| compound | space group | case | theory | remark | result | measured |
|---|---|---|---|---|---|---|
| Sr2CuFeO3S | P4/nmm | - | HISS | - | highest spin moment of any atom 4.093 μ_B | ordered moment 3.42 μB (for Fe, 1.5 K, neutron powder diffraction) |
| AsSe2 | C2/m | Bi_Se defect (next to 1 Se), 1 in 24 | rVV10 | - | substitutional energy 0.36 eV | - |
| InSnO3 | P-31m | - | HSE06 | - | calculated bandgap 2.25 eV | - |
| Cu2SiSe3 | Cc | (010) surface, 11.6 Å film | r2SCAN | - | surface formation energy 0.38 J m-2 | - |
| Mg2TiIn3S8 | R-3m | Bi_Mg defect, 1 in 4 | r2SCAN | doubtful: it includes the strain energy of another functional's geometry | substitutional energy 3.93 eV | - |
| PrZnSbO | P4/nmm | - | PBEsol | - | atomic volume 19.7 Å³ per atom | - |
| K2UO4 (001) | I4/mmm | 6.6 Å film | PBEsol+SOC | - | conduction band minimum below the vacuum level 1.92 eV | - |
| Ca3Lu4O9 | R3 | V_Lu^{0} defect (site 4 of 4), 32-atom cell, from the pure elements | SevenNet-l3i5 (machine-learned potential) | - | E_form 12.73 eV | - |
| SrCa2Ga2 | I4/mmm | Ta_Sr defect, 1 in 5 | r2SCAN | - | average distance from the dopant site to its 16 nearest neighbors 3.620 Å; change in cell volume per atom -6.920 % | - |
| Tl4InBr5 (110) | I4/m | 22.0 Å film | r2SCAN | - | valence band maximum below the vacuum level 5.03 eV | - |
| MnGa | R-3m | Si substituting for Ga (site 1 of 3), 1 in 13 | BEEF-vdW | doubtful | net spin magnetisation per cell 30.88 μ_B | - |
| MgPb4S2Se3 (11-20) | R3m | 4.2 Å film | PBEsol | doubtful: the cells may differ in a second way, such as a distortion that only some of them made, so their differences needn't come from the stated change | calculated direct gap E_g,dir 2.067 eV | - |
| Ge2Bi2STe4 | R3m | V_Te^{0} defect (next to 3 Ge), 36-atom cell, from the pure elements | mBEEF | doubtful: it includes the strain energy of another functional's geometry | E_form 2.29 eV | - |
| BaSrAl4O8 | P-31m | Sr_i^{0} defect, 42-atom cell, from the pure elements | MACE-MPA-0 (machine-learned potential) | - | E_form 2.34 eV | - |
| CoAg3Cu2 | P3m1 | - | BEEF-vdW | - | N(E) within ~0.2 eV of E_F 0.526 states/eV per atom; spin polarization around the Fermi energy -46.61 %; highest spin moment of any atom 1.745 μ_B | - |
| CaCoNiSi2 | I-4m2 | V_Ca^{0} defect, 25-atom cell | HSE06 | - | N(E) within ~0.4 eV of E_F 0.413 states/eV per atom | - |
| La3ZnIn2 (101) | P4/mmm | 10.8 Å film | r2SCAN | - | N(E) within ~0.2 eV of E_F 0.934 states/eV per atom | - |
| LaZrSbO6 (11-20) | P312 | 5.4 Å film | MACE-MPA-0 (machine-learned potential) | - | surface formation energy 0.94 J m-2 | - |
| MgZrCu4 | F-43m | V_Mg^{0} defect, 24-atom cell, from the pure elements | r2SCAN | - | E_form 1.59 eV | - |
| Mg2LaAu4Zn | R-3m | (10-10) surface, 6.5 Å film | MS-PBEl | - | calculated bandgap 0.00 eV | - |
| A15 V3Pd | Pm-3n | Cd_V defect, 1 in 24 | BEEF-vdW | doubtful: it includes the strain energy of another functional's geometry | substitutional energy 1.05 eV | - |
| InAlP2 | Cm | F_i^{0} defect, 36-atom cell, from the pure elements | r2SCAN+D3(BJ) | doubtful: it includes the strain energy of another functional's geometry | E_form -2.21 eV | - |
| Hf6PdIn2 | P-62m | H_i^{0} defect, 27-atom cell, from the pure elements | HSE06 | doubtful: it includes the strain energy of another functional's geometry | E_form -0.78 eV | - |
| CsMgTlTe2 | C2/m | - | HSE06 | - | atomic volume 42.2 Å³ per atom | - |